DFT results

In the lab, GeO2 (P42/mnm) shows a volume of 9.26 Å³/atom (diffraction). At the MACE-MPA-0 (machine-learned potential) level, α-cristobalite germanium dioxide in P4₁2₁2, tetragonal shows a V/N of 16.1 Å³ per atom.